[GGA-PBEsol] TiBiLaScO₆ (space group R3, rhombohedral): formation energy from the elements = -2.88 eV atom⁻¹
[HSE06@PBE] CdZn2O3 (space group Imm2): calculated energy band gap = 1.74 eV
[HSE06@PBE] GaIn₃Se₂S₂ (space group P3m1, trigonal), +3% biaxial strain in (0001), no Poisson relaxation: calculated energy band gap = 0.80 eV
[GGA-PBE] elpasolite Cs2LiYCl6 (space group Fm-3m), -1.6% uniaxial strain along [001] (remark: without LO-TO splitting): highest optical phonon frequency at Γ = 268 cm-1
[GGA-PBE] Ti₂WHf₂C₅ (space group R3m, rhombohedral), +2.25% strain applied along the [11̄00] axis: atomic volume = 11.3 A^3/atom
[r²SCAN] LiInS2 (space group I-42d), on the lattice of LiInSe2: mean NN distance = 2.552 Å, ⟨d⟩ from the S site to its 4 NNs = 2.576 Å
[PET-OMat-S (machine-learned potential)] Cr2SeTe (space group P-3m1): atomic volume = 21.4 A^3/atom
[r²SCAN] MgTaO3 (space group Pm-3m): atomic volume = 12.5 A^3/atom
[PET-MAD-S 1.6 (machine-learned potential)] LaAl6 (space group Pm-3m) (remark: without LO-TO splitting): highest optical phonon frequency at Γ = 586 cm-1
[rigid-ion Morse (force field)] SnTi₃O₈ (space group C2/m, monoclinic), +2.4% biaxial strain in (001), no Poisson relaxation: energy relative to the unstrained structure = 19.41 meV per atom, direction-averaged in-plane stress σip (positive for tension) = 11.34 GPa
[GGA-PBEsol] 15R-ZnS (space group R3m, rhombohedral), shear strain of +6.75% between the [112̄0] and [11̄00] directions: hole effective mass mh* harmonically averaged over directions = 0.417 mₑ, energy relative to the unstrained structure = 9.241 meV per atom, shear stress component = 2.276 GPa [measured: unstrained ZnS (phase not stated): hole mass = 0.59 m_e]
[GGA-PBE] MoReS3Se, sheet: cell parameter a = 3.168 Å, b = 5.564 Å, mean NN distance = 2.416 Å, out-of-plane distance between the outermost atoms = 3.438 Å
[GGA-PBEsol] CrTe₂, isolated sheet: work function = 5.08 eV
[LDA] GaScN₂ (space group P3m1, trigonal): calculated energy band gap = 2.17 eV
[GFN1-xTB (tight binding)] InAl3PAs3 (space group Pm), -1.6% uniaxial strain along [001]: energy relative to the unstrained structure = 0.865 meV per atom, uniaxial tensile stress (negative in compression) = -0.760 GPa
[PBE+D3(BJ)] Nb₄Li₂O₁₁ (space group C2/m, monoclinic), P = 6 GPa: cell parameter a = 14.92 Å, b = 3.720 Å, cell length c = 8.918 Å, theoretical density = 4.518 g/cm3, mean NN distance = 1.827 Å, shortest Nb nearest-neighbour distance = 1.728 Å
[GGA-PBEsol] VGeSi (space group I4mm, tetragonal): atomic volume = 13.4 A^3/atom
[GGA-PBEsol] ScInSe₃ (space group P6₃/mmc, hexagonal): compression modulus = 61 GPa
[MEAM (force field)] bcc Cr: compression modulus = 191 GPa [measured: bulk modulus = 160.2 GPa]
[GGA-PBE] AlGaAsSb (space group R3m, rhombohedral): atomic volume = 26.7 A^3/atom
[PBE+U] Ga₃CoO₆ (space group R3, rhombohedral): cell parameter a = 5.007 Å, cell length c = 13.48 Å
[LDA] In₂W₂PGe (space group Amm2, orthorhombic): atomic volume = 18.6 A^3/atom
[r²SCAN+D4] Cd₃SSeTe (space group Imm2, orthorhombic): atomic volume = 29.3 A^3/atom
[GGA-PBEsol] Mg14SnSb (space group Amm2), -2.4% biaxial strain in the (001) plane: atomic volume = 22.0 A^3/atom
[GGA-PBEsol] B₄P₂AsSb (space group Pmm2, orthorhombic), uniaxial strain ∥ [001]: +2%, transverse dimensions constant: energy relative to the unstrained structure = 4.569 meV per atom, uniaxial tensile stress (negative in compression) = 5.488 GPa
[WC] Sr₂Cs₅As₃ (space group I4/mmm, tetragonal), +1.5% equibiaxial strain in (100): atomic volume = 39.8 A^3/atom
[r²SCAN] GeSi₅N₈ (space group Pm, monoclinic), -3.6% biaxial strain in (100), no Poisson relaxation: static dielectric constant = 7.9
[GGA-PBE] Pd₄ZrCaP₄ (space group C2/m, monoclinic): atomic volume = 16.3 A^3/atom
[GGA-PBEsol] InGaS3 (space group R32): calculated energy band gap = 0.39 eV [measured: InGaS3 (P61): band gap = 2.73 eV (imaging spectroscopic ellipsometry)]
[LDA] BaSrO2 (space group Imma), P-1 order: formation energy from the elements = -2.92 eV atom⁻¹
[r²SCAN] Sn₅C₃ (space group P4̄3m, cubic): formation energy from the elements = 0.94 eV atom⁻¹
[AM05] Zn₃STe₂ (space group C222, orthorhombic), +2.4% equibiaxial strain in (001): atomic volume = 25.5 A^3/atom